DFT results

When chalcopyrite AgAlSe2 (-1% equibiaxial strain in (001)) is calculated with HSE06, the calculated bandgap energy is 2.34 eV. Measurements on unstrained AgAlSe2 (I-42d) find a band gap of 2.55 eV. We ran PBEsol on monoclinic hafnium selenide Hf2Se3 (C2/m, No. 12) (remark: without LO-TO splitting) and found that its ω_max(Γ) is 245 cm^-1.